Computed values

Q: What does r2SCAN give for orthorhombic PbCaSr in #62?
A: The unit cell dimension a is 8.515 Å, the lattice parameter b is 5.212 Å and the c is 9.659 Å.
Experiment gives PbCaSr (Pnma) a = 8.509, b = 5.189, c = 9.74 Å (single crystal, single-crystal X-ray diffraction, on the paper's own axes).

Task: estimate the r2SCAN result for a N-on-C substitution (site 6 of 6) in trigonal AlMo2Ti2C3 in #156 (doped with 5.56% nitrogen).
Answer: unit cell dimension a 3.039 Å, c 23.65 Å, average nearest-neighbor distance at the 6-coordinate dopant site 2.200 Å and relative change in volume per atom -0.045 %

Q: What does r2SCAN give for orthorhombic Ti2ZrN4 in #63?
A: The unit cell dimension a is 2.980 Å, the lattice parameter b is 9.778 Å and the c is 9.972 Å.

Task: estimate the r2SCAN result for a N-on-C substitution in tetragonal yttrium platinum borocarbide (YPt2B2C) in #139 (doped with 20% nitrogen).
Answer: unit cell dimension a 3.779 Å, c 10.75 Å, average nearest-neighbor distance at the 2-coordinate dopant site 1.413 Å and relative change in volume per atom -0.364 %

Q: What does r²SCAN+D3(BJ) give for Hf5Se6Te4 in Cm?
A: The unit cell dimension a is 14.70 Å, the lattice parameter b is 3.838 Å, the c is 14.88 Å, the calculated density is 7.426 g/cc, the mean nearest-neighbour (NN) spacing is 2.715 Å and the β angle of the conventional unit cell is 90.07 deg.

Q: What does PBEsol give for a Cl-on-Se substitution in tetragonal uranium oxide selenide (UOSe) in #129 (doped with 12.5% chlorine)?
A: The unit cell dimension a is 3.821 Å, the c is 6.942 Å, the average nearest-neighbor distance at the 13-coordinate dopant site is 3.127 Å and the relative change in volume per atom is 0.283 %.

Q: What does r2SCAN give for a Sc-on-Al substitution (site 2 of 5) in tetragonal titanium trialuminide (TiAl3) in #139 (doped with 4.17% scandium)?
A: The unit cell dimension a is 3.881 Å, the c is 33.83 Å, the average nearest-neighbor distance at the 12-coordinate dopant site is 2.867 Å and the relative change in volume per atom is 2.163 %.

Q: What does PBEsol give for trigonal HfTiCrN3 in #156 (remark: not the ground state)?
A: The unit cell dimension a is 3.065 Å, the c is 7.152 Å, the calculated density is 9.143 g/cc, the mean nearest-neighbour (NN) spacing is 2.108 Å and the shortest interatomic distance d_min is 2.046 Å.